compound, space group, case, method, result, observed
trigonal hafnium ditelluride, "P-3m1, trigonal", -3% uniaxial strain along [1-100], PBE+D3(BJ), a 3.803 Å; unit-cell edge length c 6.591 Å; mass density 8.570 g/cc; average nearest-neighbor distance ⟨dNN⟩ 2.850 Å; d_min(Hf–first shell) 2.850 Å; distance from hafnium to the furthest atom in its first coordination sphere 2.869 Å, "unstrained HfTe2 (CdI2 type, P-3m1): a = 3.951, c = 6.659 Å"
vacancy-ordered double perovskite cesium hafnium chloride, -, -, DFT-PBE, computed direct band gap 4.263 eV, "optical gap = 5.6 eV (powder, photoluminescence excitation maximum of the intrinsic 375 nm emission)"
HgGeI4, -, sheet, DFT-PBEsol, lowest optical-branch frequency at the BZ center (negative for an imaginary mode) 29.79 cm-1, -
ordered chalcopyrite zinc tin phosphide, -, -3% uniaxial strain along [001], PBE+D3(BJ), volume per atom 23 Å^3/atom, -
monoclinic zirconium disulfide, "P21/c, monoclinic", -, HSE06@PBE, computed direct band gap 1.935 eV, -
Cu2FeSn, Amm2, at 2 GPa, SevenNet-0 (machine-learned potential), volume per atom 14 Å^3/atom, -
orthorhombic TiWO5, "Pmc21, orthorhombic", -, DFT (LDA), effective mass of electrons 0.92 m_0, -
hexagonal Fe3Sn, "P63/mmc, hexagonal", no spin, DFT-PBEsol, volume per atom 12 Å^3/atom, Fe3Sn (P63/mmc): volume = 13.98 Å³/atom (diffraction)
orthorhombic MgZn2S2Te, "Imm2, orthorhombic", -, DFT-PBE, computed VBM–CBM gap 1.1 eV, -
Ga2TeSe, R3m, -, PBEsol+D3, volume per atom 26 Å^3/atom, -
W2SSeTe2, P3m1, -3% biaxial strain in the (0001) plane, r2SCAN+D3(BJ), ε⊥ (normal to the (0001) plane) 1.314 %, -
orthorhombic ordered Sn0.5Ge0.5O, "Cmc21, orthorhombic", -, HSE06@PBE, computed VBM–CBM gap 2.3 eV, -